Simulation summary

Ca4NH5 (R-3m, No. 166)
functional: r²SCAN+rVV10
bulk modulus: 49 GPa

potassium hexafluoroyttrate (P21/c, No. 14)
functional: r²SCAN+rVV10
bulk modulus: 37 GPa

Ni6SnTe2 (I4mm)
functional: DFT (r2SCAN)
bulk modulus: 120 GPa

2H-YCuO2 (P63/mmc)
functional: DFT (r2SCAN)
bulk modulus: 128 GPa

Ga2Au3Y (C2/m, No. 12)
functional: DFT (r2SCAN)
bulk modulus: 107 GPa

Cd4SeS3 (Pmn21, No. 31)
functional: r²SCAN+rVV10
bulk modulus: 61 GPa

MnCa6N5 (P63/mcm, No. 193)
functional: DFT (r2SCAN)
bulk modulus: 84 GPa

Bi2SeO10Te2 (C2/c, No. 15)
functional: r²SCAN+rVV10
bulk modulus: 45 GPa

ReTi2B2 (P4/mbm, No. 127)
functional: DFT (r2SCAN)
bulk modulus: 263 GPa

Tl3Eu (P63/mmc, No. 194)
functional: DFT (r2SCAN)
bulk modulus: 37 GPa

Bi2Au3K3 (R-3m, No. 166)
functional: r²SCAN+rVV10
bulk modulus: 24 GPa

Al2Ag2Te3S (C2, No. 5)
functional: r²SCAN+rVV10
bulk modulus: 52 GPa

SiTeS (P21/c, No. 14)
functional: r²SCAN+rVV10
bulk modulus: 14 GPa

SnGe3Te4 (R3m, No. 160)
functional: r²SCAN+rVV10
bulk modulus: 34 GPa
expt.: SnGe3Te4 (alloy, R3m): bulk modulus 34 GPa (resonant ultrasound spectroscopy at room temperature)

CrGaNiO4 (P4122, No. 91)
functional: r²SCAN+U
bulk modulus: 214 GPa

NaMn2O4 (Pnma)
functional: r²SCAN+U
bulk modulus: 119 GPa